Calculated properties

According to DFT-HSE06, Cu6SnMoS8 (F-43m) (+5.4% shear strain between [110] and [001]) has a calculated bandgap energy of 1.69 eV.

At the DFT-HSE06 level, diniobium pentoxide (Nb2O5) (C2/m, No. 12) ([100]–[010] shear strain: +3.38%) shows a calculated bandgap energy of 4.12 eV. In the lab, unstrained Nb2O5 (amorphous) shows a band gap of 3.4 eV.

At the optB88-vdW level, InB2N3 (P6_3/m, No. 176) shows a calculated bandgap energy of 1.93 eV.

According to r²SCANh, Ag2HfWO6 (Fm-3m) has a calculated bandgap energy of 2.91 eV.

At the BEEF-vdW level, HfNb2Pd15Si3 (Cmmm, No. 65) (+1.6% strain along the [010] axis, no transverse cell relaxation) shows a calculated bandgap energy of 0.00 eV.

According to r²SCANh, ZrSnS2Se2 (Cm, No. 8) (+3% isotropic strain within the (010) plane) has a calculated bandgap energy of 0.50 eV.

According to SOGGA, La3Se4 (R-3m) has a calculated bandgap energy of 0.00 eV. Experimentally, La3Se4 (Th3P4 type, I-43d) has a band gap of 0 eV (a metal, no gap).

At the DFT-PBEsol level, Nb15V (Cmmm, No. 65) ([001]–[100] shear strain: +4.5%) shows a calculated bandgap energy of 0.00 eV.

According to HSE06+D3(BJ), BiAs5S2Te7 (Cm, No. 8) has a calculated bandgap energy of 0.58 eV.

At the DFT-r2SCAN level, BaLuP2O8 (P-3m1, No. 164) (-1% isotropic strain within the (0001) plane) shows a calculated bandgap energy of 0.00 eV.

At the r²SCAN0 level, chalcopyrite MgSiAs2 (I-42d) shows a calculated bandgap energy of 2.66 eV. When it is measured, the optical gap is 1.83 eV (at an unstated temperature).

According to DFT-HSE06, Nb4FeIr3 (I4/mmm, No. 139) has a calculated bandgap energy of 0.00 eV.

At the LC-ωPBE level, Pb5SnSe6 (C2/m, No. 12) shows a calculated bandgap energy of 4.30 eV.

According to M06-SX, Cd6MgZnS6Se2 (Fmm2) (+1.2% biaxial strain in the (010) plane) has a calculated bandgap energy of 2.10 eV.

At the DFT-r2SCAN level, KIBr2 (R-3m, No. 166) shows a calculated bandgap energy of 2.06 eV.

At the DFT-PBEsol level, Ti5Al11 (P4mm, No. 99) (+3.6% strain applied along the [110] axis) shows a calculated bandgap energy of 0.00 eV.

According to DFT (LDA), Pb5S3Se2 (Immm) (remark: doubtful: the gap is so narrow that the bands may be crossed or inverted) has a calculated bandgap energy of 0.14 eV.

At the r²SCAN+rVV10 level, CdGeIn2O5 (P3m1) shows a calculated bandgap energy of 0.35 eV.

According to HSEsol+SOC, W2Ru5Co (Amm2, No. 38) has a calculated bandgap energy of 0.00 eV.

According to HSEsol, Zr5SSe9 (P3m1, No. 156) (-3% isotropic strain within the (0001) plane) has a calculated bandgap energy of 0.43 eV.

At the DFT-HSE06 level, CsRb2MnO4 (I-4, No. 82) (lattice fixed to that of CsRb2ReO4) shows a calculated bandgap energy of 3.59 eV.

At the HSE06+D3 level, SbN2F5 (Immm, No. 71) shows a calculated bandgap energy of 6.34 eV.

At the B3PW91 level, Ga2B4As3Sb3 (P3m1, No. 156) shows a calculated bandgap energy of 1.28 eV.

At the MGGAC level, CrPt4 (P-1, No. 2) (-3.6% biaxial (100) strain at constant perpendicular cell length) shows a calculated bandgap energy of 0.00 eV.

At the DFT-r2SCAN level, CrPt6Au (P4/mmm, No. 123) (ferromagnetic) shows a calculated bandgap energy of 0.00 eV.

According to DFT-HSE06, cubic perovskite monostrontium ruthenate has a calculated bandgap energy of 0.00 eV. Measurements on SrRuO3 (Pnma) find a band gap of 0 eV (a metal, no gap).

According to rev-vdW-DF2, NbW3S4Se4 (P-6m2, No. 187) (-3% biaxial (0001) strain at constant perpendicular cell length) has a calculated bandgap energy of 0.00 eV.

According to DFT-HSE06, caesium silver bismuth chloride double perovskite (-2.25% isotropic strain within the (001) plane) has a calculated bandgap energy of 2.76 eV. Measurements on unstrained Cs2AgBiCl6 (double perovskite, Fm-3m) find a band gap of 2.77 eV.

According to r²SCAN-L, Cs2Li4Ac2BiSb3 (Cm, No. 8) has a calculated bandgap energy of 0.97 eV.

According to HSE12s, Al4NPAs2 (P-4m2, No. 115) has a calculated bandgap energy of 1.40 eV.

According to SCAN+rVV10, Sc4Se3Te3 (R-3m) (-1.5% biaxial strain in the (0001) plane) has a calculated bandgap energy of 0.41 eV.

At the v2-sregTM level, Mn2InN (P6_3/mmc, No. 194) (remark: not the ground state) shows a calculated bandgap energy of 0.00 eV.